Computed values

crystal & symmetry & case & theory & remark & result & experiment \\
\hline
Y-Fe-Ru compound Y3Fe2Ru4 & P-1 & (001) slab & r2SCAN+rVV10 & - & surface energy σ 2.09 J m-2 & - \\
Tl-Pb-Bi compound Tl2PbBi & P4mm & (111) slab & PBEsol & - & surface energy σ 0.39 J m-2 & - \\
calcium cobalt iridium oxide (Ca2CoIrO6) & P21/c & - & r2SCAN & the crystal is unstable & decomposition energy per O2 released -1.15 eV per molecule & - \\
neodymium metaborate & C2/c & - & r2SCAN & 4f moments left out & magnetic moment per atom 0.00 μ_B/atom & - \\
sodium tantalum nitride (NaTa3N5) & Cmcm & - & r2SCAN & - & volume 11.8 Å3/atom & volume 11.69 Å³/atom (diffraction) \\
Ce-Ir-In compound CeIrIn2 & Cmcm & - & r2SCAN & - & maximum on-site magnetic moment 0.92 μB; saturation magnetization 0.00 T; magnitude of the spin polarization at the Fermi level 0.00 %; energy advantage of parallel spin alignment over the best alternative arrangement -18 meV per magnetic atom & - \\
Hf-Ni-Al compound Hf2NiAl8 & P4/mmm & - & r2SCAN, from the Fermi surface & - & average plasma frequency 4.68 eV & - \\
La-Ir-Ga compound La2IrGa & P21/m & (10-2) slab & r2SCAN & - & surface energy σ 0.83 J m-2 & - \\
mullite-type GdMn2O5 & - & - & a search for hops corrected in HSE06 (with a learned potential, which alone relaxed some or all structures) & - & HSE06-calculated migration energy Em for 3D diffusion of H_i 1.025 eV & - \\
indium aluminum arsenide (InAl2As3) & Cc & start: r²SCAN & G0W0 from r2SCAN & - & lowest direct Eg^QP (G0W0 from r2SCAN) 2.25 eV; direct QP gap minus fundamental QP gap (G_0W_0 from r2SCAN) 0.00 eV & - \\
Fe-Ni-Al compound FeNi5Al2 & Pbam & - & r2SCAN & - & mass density 7.46 g cm⁻³; formation energy with respect to competing phases 17 meV atom⁻¹; cohesive energy (E_coh) 4.78 eV/atom; density of states at the Fermi level 0.45 per eV per atom & - \\
Ca3Pd4As4 & Pmmm & (112) surface & RPBE & on (112), next to As, Ca and Pd & RPBE dissociative adsorption energy of O2 (adjacent fragments) -3.94 eV & - \\